Simulation summary

## BiSb3Te6 in Pm
PET-OMat-S+D3(BJ) (machine-learned potential) results
G_Hill: 15.90 GPa
aggregate Young's modulus Y (VRH): 40.52 GPa
largest normal-mode wavenumber at the simulation cell's Brillouin-zone center: 158.6 cm⁻¹
Poisson's ratio (Hill): 0.275
longitudinal sound speed in the polycrystalline material: 2.732 km s⁻¹
transverse sound velocity vt of the polycrystalline aggregate: 1.523 km s⁻¹
experiment: BiSb3Te6 (alloy, R-3m): Poisson's ratio 0.28 (ultrasonic pulse-echo); Bi0.5Sb1.5Te3 (alloy, R-3m): shear modulus 21.1 GPa (initial sample before powdering, 4 mass% excess Te, ultrasonic), Young's modulus 51 GPa (polycrystal, melt spun, plasma activated sintered, pulse-echo)

## trigonal ordered Cd₀.₅Zn₀.₅O in P3m1, No. 156
SevenNet-l3i5 (machine-learned potential) results
G_Hill: 25.76 GPa
aggregate Young's modulus Y (VRH): 71.68 GPa
elastic constant C11: 138.3 GPa
elastic constant C12: 87.50 GPa
elastic constant C13: 90.74 GPa
elastic constant C33: 184.6 GPa

## orthorhombic Sn₂SiGe₃ in Cmc2₁, No. 36
PBE results
remark: doubtful
G_Hill: 36.44 GPa
aggregate Young's modulus Y (VRH): 89.22 GPa
Poisson's ratio (Hill): 0.224
HV (empirical estimate): 5.503 GPa
longitudinal sound speed in the polycrystalline material: 4.540 km s⁻¹
transverse sound velocity vt of the polycrystalline aggregate: 2.707 km s⁻¹

## orthorhombic ordered AlP₀.₂₅As₀.₇₅ in Amm2, No. 38
GFN1-xTB (tight binding) results
G_Hill: 30.39 GPa
aggregate Young's modulus Y (VRH): 79.45 GPa
largest normal-mode wavenumber at the simulation cell's Brillouin-zone center: 392.6 cm⁻¹
Poisson's ratio (Hill): 0.307
HV (empirical estimate): 4.589 GPa
longitudinal sound speed in the polycrystalline material: 5.580 km s⁻¹